Crystal  Space group  System  Functional  Remark  Result  experiment
Cd₂Zn₂S₃Se  P3m1, no. 156  in the unit cell of Mg₂Zn₂S₃Se  PBE  -  softest optical mode frequency at q = 0 (negative if unstable) 29.82 cm-1  -
ZnB₂CSi  Pmn2₁, no. 31  under 6 GPa  PBE  -  density of states within about 0.2 eV of the Fermi energy 0.145 states/eV per atom  -
Al2SeS  P-6m2  -  PET-MAD-S 1.6+D3(BJ) (machine-learned potential)  -  formation energy from the elements -0.93 eV per atom  -
Mo3Ag  Pm-3n  -  PET-OMAD-S (machine-learned potential)  -  bulk modulus B 238 GPa  -
Ti  Fm-3m  -  PBEsol  -  elastic constant C44 59.52 GPa; isotropic Poisson ratio (VRH) 0.352; polycrystalline P-wave velocity 5.868 km s⁻¹; transverse sound velocity v_t of the polycrystalline aggregate 2.803 km s⁻¹; Θ_D (elastic) 367.4 K  Ti (P63/mmc): Poisson's ratio 0.32 (298 K), longitudinal speed of sound 6.07 km/s (polycrystal, 295 K); Ti (hcp, P63/mmc): Debye temperature 420 K (determined near 4 K); Ti (phase not stated): transverse speed of sound 3125 m/s (polycrystal, 293 K, isotropic, unbounded solid)
Rb2Au2Hf2PN3  Fmm2  -  rSCAN  -  theoretical smallest direct gap 0.871 eV  -
B1 CaS  -  under 1.5 GPa  r2SCAN  -  lattice parameter a 5.660 Å; ρ_calc 2.643 g/cm3; average nearest-neighbor distance ⟨d_NN⟩ 2.830 Å; smallest first-neighbour distance of calcium 2.830 Å; distance from calcium to the furthest atom in its first coordination sphere 2.830 Å; relative volume variation -2.301 %  CaS (Fm-3m) at ambient pressure: a = 5.695 Å (powder, 298 K); CaS (oldhamite, Fm-3m) at ambient pressure: density 2.602 g/cm³ (X-ray)
WTiO4  Cmmm  -2% biaxial strain in the (010) plane  r2SCAN  -  total density of states (TDOS) at E_F 0.572 states/eV per atom  -
Rb2MnS2  Ibam  -  r2SCAN  not the ground state  largest local spin magnetic moment μ_spin 4.220 μ_B  -
HfZrSnO₆  P3m1, no. 156  -  PBE  -  CBM effective mass 0.68 m0  -
HfWTi₂Si₄  Pm, no. 6  ε_[100] = -0.8%, uniaxial  PBEsol  -  volume per atom 14.9 Å³/atom  -
LiNbNCl  P-6m2  +0.8% biaxial strain in the (0001) plane  PBE+D3(BJ)  -  density of states within about 0.2 eV of the Fermi energy 0.554 states/eV per atom; ΔE vs. the undeformed cell 1.790 meV atom⁻¹; average in-plane normal stress (+ tensile, − compressive) 2.771 GPa  -
TaMo₂  I4/mmm, no. 139  -  r2SCAN  -  density of states within about 0.2 eV of the Fermi energy 0.408 states/eV per atom; ⟨v_F⟩ 7.946 10⁵ m/s  -
In3GaP4  I422  -  PBEsol  -  formation energy from the elements 0.25 eV per atom  -
AlInPAs  R3m  -0.8% biaxial strain in the (11-20) plane  GFN1-xTB (tight binding)  -  volume per atom 23.5 Å³/atom  -
TiReGe  P-62m  +2% uniaxial strain along [11-20]  PBE  doubtful: the k-mesh, or the interpolation on it, may be too coarse  density of states within about 0.2 eV of the Fermi energy 0.238 states/eV per atom  -
Y₂GeSiO₇  Cm, no. 8  (010)-plane biaxial strain: +1.5%  GW (G0W0@PBE)  -  theoretical energy gap 6.42 eV  -
NiPdIn₂  C2/m, no. 12  -  PET-OMat-S (machine-learned potential)  -  bulk modulus B 102 GPa  -
ordered Hf₀.₂₅Zr₀.₇₅O₂  P4̄m2, no. 115  ε_[001] = -2%, uniaxial  PET-MAD-S 1.6 (machine-learned potential)  -  volume per atom 11.1 Å³/atom  -
CuAu-type NaBi  -  -  PET-MAD-S 1.6 (machine-learned potential)  -  softest optical mode frequency at q = 0 (negative if unstable) 109.7 cm-1  -
ordered Sn₀.₂₅Ge₀.₇₅Se  Pm, no. 6  -  LDA  doubtful: it includes the strain energy of another functional's geometry  formation energy from the elements -0.25 eV per atom  -
Pb₂RuTaO₆  Pmm2, no. 25  -  r2SCAN+rVV10  -  net magnetization 0.10 μB per atom  -
rock-salt SnTe  -  under 1.5 GPa  PBE  -  volume per atom 31.5 Å³/atom  SnTe (Fm-3m) at ambient pressure: volume 31.11 Å³/atom (diffraction)
ZrSnC₂  P4̄m2, no. 115  -  LDA  doubtful: the gap is so narrow that the bands may be inverted  CBM effective mass 0.30 m0  -